Calculated properties

revPBE gives CdI2-type CoBr2 (remark: it relaxed far from the starting structure; of the electrons alone, at long wavelengths) a refractive index (RI) of 2.06 and a birefringence δ of 0.829.
GGA-PBE gives BN in F-43m (remark: of the electrons alone, at long wavelengths) a refractive index (RI) of 2.15 and a birefringence δ of 0.000. Experiment gives BN (F-43m) a refractive index of 2.12 (cubic). Experiment gives BN (hexagonal layered (hBN), P63/mmc) a size of the birefringence of 0.9 (single crystal, at 250 nm, optically negative, imaging spectroscopic ellipsometry).